Calculated properties

Crystal; Symmetry; System; measured; Functional; Computed band gap [eV]
monoclinic CoPtNi2Si4 (cobalt platinum nickel silicide); P21/m, monoclinic; -; -; revPBE; 0.00
tetragonal aluminum niobate (AlNbO4); P-4m2, tetragonal; same cell size and shape as ScNbO4; -; HSE03; 2.76
hexagonal In2GaAlO6 (indium gallium aluminum oxide); P-6m2, hexagonal; -; -; LAK; 2.77
HfWO5; I4mm; at 4 GPa; -; DFT (PBEsol); 1.55
indium monoselenide (InSe); -; free-standing 2D crystal, biaxial strain ε_∥ = -0.5%; -; HSE06 hybrid DFT; 2.32
orthorhombic CdHgMg2Se4 (cadmium mercury magnesium selenide); Pmm2, orthorhombic; shear strain of +3% between the [010] and [100] directions; -; PBEsol+D3; 0.75
orthorhombic VTiO4 (vanadium titanium oxide); Cmmm, orthorhombic; -; -; DFT (PBEsol); 0.00
orthorhombic ordered GeSe0.5Te0.5; Pmn21, orthorhombic; -; -; DFT-LDA; 0.40
monoclinic ordered In0.4Ga0.6N; C2, monoclinic; -; In0.4Ga0.6N (alloy, P63mc): band gap 2.05 eV (film, optical transmission); HSE06@PBE; 1.74
hexagonal InAlSe3 (indium aluminum selenide); P63/mmc, hexagonal; pressurized to 6 GPa; -; DFT-LDA; 0.24
molybdenum disulfide (MoS2); -; free-standing 2D crystal, biaxial strain ε_∥ = +0.8%; -; DFT (PBE); 1.41
orthorhombic Cu3TaSe2S2; Cmm2, orthorhombic; -; -; PBE0; 3.42